formula & space group & system & method & remark & result & measured \\
\hline
tetragonal Zn2STe & P-4m2, #115 & (001) biaxial strain, ε = -2% & DFT (PBE) & doubtful & static permittivity 11.1 & - \\
trigonal CdZn2Se3 & P3m1, #156 & - & DFT-LDA & - & hole mass (harmonic mean over directions) 0.202 m_e & - \\
cubic La2FeAlO6 & Fm-3m, #225 & - & PBEsol+U & - & calculated band gap 2.10 eV & - \\
Zn2SSe & P3m1 & -1.2% biaxial strain in the (0001) plane & Stillinger-Weber (force field) & - & volume 21.1 Å³ per atom & - \\
orthorhombic Ti2PdAu & Pmm2, #25 & -0.75% uniaxial deformation along [001] & EAM (force field) & - & energy relative to the unstrained cell 0.264 meV/atom; uniaxial stress, positive in tension -0.639 GPa & - \\
SiO2 & C2/c & - & DFT-LDA & doubtful: it relaxed to a cell whose proportions differ from the given one's by over 8% & calculated band gap 6.14 eV & SiO2 (amorphous, fused silica): band gap 8.9 eV \\
tetragonal Ba2FeSnO6 & P4/mmm, #123 & -0.75% uniaxial deformation along [001] & DFT (PBEsol) & - & mean transverse strain 0.196 % & - \\
monoclinic MgCdCu2O4 & Pm, #6 & Pm chemical order, 62% hetero-pairs & r2SCAN meta-GGA & - & net moment 0.25 μB per atom & - \\
Sr2TiNbO6 & P4/mmm & -1% biaxial strain in the (001) plane & PET-OMat-S (machine-learned potential) & - & energy relative to the unstrained cell 2.971 meV/atom; mean in-plane stress, positive in tension -3.753 GPa & - \\
orthorhombic RuV3O8 & Cmmm, #65 & -0.5% uniaxial deformation along [001] & DFT (PBE) & doubtful & longest distance from O to its first shell of neighbours 2.006 Å; mean transverse strain 0.142 % & - \\
rock-salt CdTe & Fm-3m, #225 & -0.75% uniaxial deformation along [110] & DFT (PBE) & - & calculated band gap 0.00 eV & unstrained CdTe (F-43m): band gap 1.51 eV (single crystal, 300 K, optical absorption) \\
ZrSSe & I212121 & - & HSE06@PBE & - & calculated smallest direct gap 2.999 eV & - \\
CoRu & P3m1 & - & DFT-LDA & doubtful & net moment 0.33 μB per atom & - \\
tetragonal Li5Cl4Br & I4/mmm, #139 & - & DFT (PBEsol) & - & bulk modulus 33 GPa & - \\
trigonal Fe2Ni3 & P-3m1, #164 & - & revTPSS & doubtful: it includes the strain energy of another functional's geometry & energy of formation 0.04 eV per atom & - \\
orthorhombic Ge2ZrNbO6 & Amm2, #38 & - & r2SCAN meta-GGA & - & lattice constant a 8.198 Å; lattice constant b 5.780 Å; lattice constant c 5.816 Å; density 5.127 g/cm³; mean distance to the nearest neighbour 1.925 Å & - \\
BaPbZr2O6 & Amm2 & at 3 GPa & DFT (PBEsol) & - & mean electron mass 0.61 electron masses & - \\
cubic VSe & Fm-3m, #225 & - & DFT-LDA & not the ground state & elastic constant C44 -2.03 GPa & - \\
hexagonal ScNbN2Cl2 & P-6m2, #187 & - & DFT (PBEsol) & - & calculated band gap 0.00 eV & - \\
rhombohedral BiSb3S6 & R3m, #160 & - & SevenNet-l3i5+D3(BJ) (machine-learned potential) & - & bulk modulus 46 GPa & - \\
PbSn4Se5 & I4/mmm & +0.75% uniaxial strain along [100] & vdW-DF-C09 & - & volume 27.7 Å³ per atom & - \\
GeP & - & sheet & HSE06 hybrid DFT & - & calculated smallest direct gap 2.661 eV & - \\
orthorhombic NaLiB2Br8 & Amm2, #38 & - & DFT (PBE) & - & hole mass (harmonic mean over directions) 3.711 m_e & - \\
monoclinic Zr6SiGeO16 & C2, #5 & - & MACE-MPA-0 (machine-learned potential) & without LO-TO splitting & top optical phonon 788 cm⁻¹ & - \\